PBEsol+D3 gives a sheet of Ga2TeS (R3m, #160) (1 layer thick) (remark: doubtful) an ionization energy of 5.51 eV. PBEsol predicts that SnGeSi10 (Pm) (remark: doubtful: the gap is so narrow that the bands may be crossed or inverted) has a theoretical band gap of 0.10 eV. PBE gives the neutral Va_Li defect (next to 4 In and 4 Li) in intermetallic Li2PdIn (F-43m, #216) (32-atom supercell, referenced to the pure elements) a defect formation energy of 0.73 eV. MACE-MPA-0 (machine-learned potential) predicts that the Hf_Ti defect in ZrTiN2 (zirconium titanium nitride) (P4/mmm, #123) (1-in-8 replacement) has a substitution energy of -0.47 eV. PBE gives a (010)-oriented surface of AgTlSe (silver thallium selenide) (Pnma, #62) (9.4 Å thick film) a surface energy of 0.17 J/m2. PET-MAD-S 1.6 (machine-learned potential) gives Cd2SeTe (P3m1, #156) a volume of 32.0 Å³/atom. WC gives B2NP(11-20) surface (P3m1, #156) (8.7 Å thick film) (remark: doubtful: it includes the strain energy of another functional's geometry) a surface energy of 0.04 J/m2. PBE gives intermetallic HfTi2Ni3Sn3 (Imm2, #44) (remark: doubtful) a mean electron mass of 0.68 m_e. BLYP gives a (11-20)-oriented surface of PbCdTe2 (lead cadmium telluride) (R-3m, #166) (9.0 Å thick film) an electron affinity of 3.85 eV. PBE+D3(BJ) predicts that In3Ga3P2Sb4 (P2, #3) has a theoretical gap between filled and empty levels of 0.045 eV. PBEsol gives the neutral Va_V defect in TiVSi4 (titanium vanadium silicide) (P2/c, #13) (24-atom supercell, referenced to the pure elements) (remark: doubtful: it includes the strain energy of another functional's geometry) a defect formation energy of 3.26 eV. LDA gives intermetallic MgAg2 (Fd-3m, #227) a volume of 18.1 Å³/atom. PBE predicts that a (001)-oriented surface of WMo2Si6 (tungsten molybdenum silicide) (Immm, #71) (9.6 Å thick film) (remark: doubtful: it includes the strain energy of another functional's geometry) has a surface energy of 2.69 J/m2. In experiments on CdH2O2 (P-3m1), the band gap is 4.45 eV (nanostructure, 40 nm, optical absorption). LDA predicts that the Ca_Cd defect in CdH2O2 (P-3m1, #164) (1-in-9 replacement) has a theoretical widest gap near the Fermi level of 1.731 eV and a theoretical gap between filled and empty levels of 1.731 eV. In the lab, YBa2Cu3O6 (P4/mmm) shows a = 3.85, c = 11.82 Å (tetragonal, 5 K) and a density of 6.19 g/cm³ (tetragonal oxygen-defect perovskite, single crystal, X-ray density from cell, single-crystal X-ray diffraction). PBE predicts that tetragonal YBa2Cu3O6 (P4/mmm, #123) has a lattice constant a of 3.873 Å, a lattice constant c of 12.15 Å, a density of 5.924 g/cm³, a mean distance to the nearest neighbour of 2.091 Å and a shortest distance between two atoms of 1.808 Å. WC predicts that HgZnSeS (R3m, #160) has a theoretical band gap of 0.00 eV. RPBE gives a (100) film of Pt2GeSi (roughly 7 angstroms thick, using the ordered phase's crystallographic axes, outermost germanium atoms replaced by tin) a density of states within about 0.2 eV of the Fermi level of 0.397 states/eV per atom. In the lab, Si0.5Ge0.5 (alloy, amorphous) shows an optical gap of 1.45 eV (film, hydrogenated a-Si,Ge:H, about 50 at.% Ge, glow discharge, Tauc plot). PW91 gives the Al_Si defect in zinc-blende SiGe (1-in-16 replacement) a theoretical widest gap near the Fermi level of 0.588 eV and a theoretical gap between filled and empty levels of 0.000 eV. r2SCAN predicts that the Zn_Al defect (site 2 of 3) in Ga3Al3N5P (P3m1, #156) (1-in-9 replacement) has a lattice constant a of 3.238 Å, a lattice constant c of 16.24 Å, a mean distance from the doped site to its 4 nearest neighbours of 2.081 Å and a change in volume per atom of 0.422 %. r2SCAN gives CoPtSi2 (cobalt platinum silicide) (Pmc21, #26) an energy of formation of -0.59 eV/atom. In the lab, MgO (Fm-3m) shows an ionisation energy of 6.7 eV (MIES). rSCAN predicts that the (10-10) surface of h-MgO (P63/mmc) (15.2 Å film) has an ionization energy of 5.58 eV. Measurements on CdV2O6 (C2/m) find a = 9.359, b = 3.568, c = 6.98 Å (crystal structure determination, on the paper's own axes) and a density of 4280 kg/m³. PBEsol gives brannerite CdV2O6 a lattice constant a of 9.376 Å, a lattice constant b of 3.540 Å, a lattice constant c of 6.951 Å, a density of 4.861 g/cm³, a mean distance to the nearest neighbour of 1.781 Å and a β of the conventional cell of 113.2 °. PBE+D3(BJ) gives a sheet of NbWS3Se (Cm, #8) (1 layer thick) a density of states within about 0.2 eV of the Fermi level of 0.455 states/eV per atom. Measurements on bulk ZnO (P63mc) find a band gap of 3.3 eV (298 K). PBE predicts that a (10-10)-oriented surface of ZnO (zinc oxide) (11.4 Å thick film) has a theoretical smallest direct gap of 0.921 eV. r2SCAN predicts that intermetallic MnFe2(10-10) surface (P-3m1, #164) (6.8 Å thick film) has a work function of 4.04 eV. PBEsol gives SnSi2Ge3 (Cmc21, #36) a density of 4.663 g/cm³, a mean distance to the nearest neighbour of 2.432 Å, a lattice constant a of 12.07 Å, a lattice constant b of 6.976 Å, a lattice constant c of 6.643 Å and a mean distance from Si to its 4 nearest neighbours of 2.401 Å. r2SCAN+SOC gives Cs2PtCl5F (I4mm, #107) a volume of 29.6 Å³/atom. MACE-MPA-0 (machine-learned potential) predicts that HfTa3O8 (I4/mmm) has a shear modulus (Hill average) of 74.55 GPa, a Young's modulus (Hill average) of 206.6 GPa and a highest zone-centre vibration of the computed cell of 607.8 cm⁻¹. PBE gives the (10-10) surface of LiAuSn (P63/mmc) (4.1 Å film) a mean distance to the nearest neighbour of 2.795 Å, a distance between the film's outermost nuclei of 2.883 Å and a shortest distance between two atoms of 2.656 Å. PET-OMAD-S (machine-learned potential) gives Cs5Sr2BiSb2 (I4mm) an energy of formation of -0.59 eV/atom. RPBE predicts that a (010)-oriented surface of Mg3ZnO4 (magnesium zinc oxide) (C2/m, #12) (7.5 Å thick film) has an ionization energy of 4.39 eV. PBE predicts that MgPbSSe (R3m, #160) has a mean electron mass of 0.29 m_e.